DFT results

1. ErCr6Pb6 (space group Cmmm): DFT-PBE formation energy 0.37 eV atom⁻¹
2. hexagonal diamond Sn (space group P63/mmc): AM05 average volume per atom 35.7 Å^3/atom [measured: Sn (I41/amd): volume = 27.05 Å³/atom (diffraction)]
3. CoRh4Al5 (space group P4/m): DFT-PBEsol DOS within ~0.2 eV of E_F 0.302 states/eV per atom
4. antifluorite Mg2Sn (space group Fm-3m): DFT (LDA) K_0 48 GPa [measured: bulk modulus = 41.66 GPa (298 K, adiabatic)]